{"formula": "BaIn", "sg": "Cmcm", "xc": "anisotropic Eliashberg theory in PBEsol", "anisotropic Eliashberg Tc [K]": 0.0}
{"formula": "CaIr3BeB", "sg": "P-6m2", "xc": "anisotropic Eliashberg theory in PBEsol", "anisotropic Eliashberg Tc [K]": 0.5}
{"formula": "Sc2SnI2", "sg": "R-3m", "xc": "anisotropic Eliashberg theory in PBEsol", "anisotropic Eliashberg Tc [K]": 0.0}
{"formula": "LiCePd2P2", "sg": "P-3m1", "xc": "anisotropic Eliashberg theory in PBEsol", "anisotropic Eliashberg Tc [K]": 1.2}
{"formula": "RuOsSi2", "sg": "Fm-3m", "xc": "anisotropic Eliashberg theory in PBEsol", "anisotropic Eliashberg Tc [K]": 0.0}
{"formula": "ThPd5", "sg": "P-62m", "xc": "anisotropic Eliashberg theory in PBEsol", "anisotropic Eliashberg Tc [K]": 0.0}
{"formula": "LaIr2B2C", "sg": "I4/mmm", "xc": "anisotropic Eliashberg theory in PBEsol", "anisotropic Eliashberg Tc [K]": 0.4}
{"formula": "BaIr2P2", "sg": "I4/mmm", "experimental value": "superconducting temperature = 2.1 K (by resistivity and magnetisation, on a polycrystal)", "xc": "anisotropic Eliashberg theory in PBEsol", "anisotropic Eliashberg Tc [K]": 2.0}
{"formula": "LiCaPd2Sb2", "sg": "P-3m1", "xc": "anisotropic Eliashberg theory in PBEsol", "anisotropic Eliashberg Tc [K]": 3.4}
{"formula": "LiScZrRu", "sg": "F-43m", "xc": "anisotropic Eliashberg theory in PBEsol", "anisotropic Eliashberg Tc [K]": 0.4}
{"formula": "LiPdBeAl", "sg": "F-43m", "xc": "anisotropic Eliashberg theory in PBEsol", "anisotropic Eliashberg Tc [K]": 0.9}
{"formula": "Li2BaGe2", "sg": "I4/mmm", "xc": "anisotropic Eliashberg theory in PBEsol", "anisotropic Eliashberg Tc [K]": 1.6}
{"formula": "TiIrSi", "sg": "Pnma", "xc": "anisotropic Eliashberg theory in PBEsol", "anisotropic Eliashberg Tc [K]": 5.6}
{"formula": "La3Pd2Al7", "sg": "R-3m", "xc": "anisotropic Eliashberg theory in PBEsol", "anisotropic Eliashberg Tc [K]": 0.8}
{"formula": "LaIrIn5", "sg": "P4/mmm", "xc": "anisotropic Eliashberg theory in PBEsol", "anisotropic Eliashberg Tc [K]": 0.0}
{"formula": "HfTiMo", "sg": "Imma", "xc": "anisotropic Eliashberg theory in PBEsol", "anisotropic Eliashberg Tc [K]": 4.8}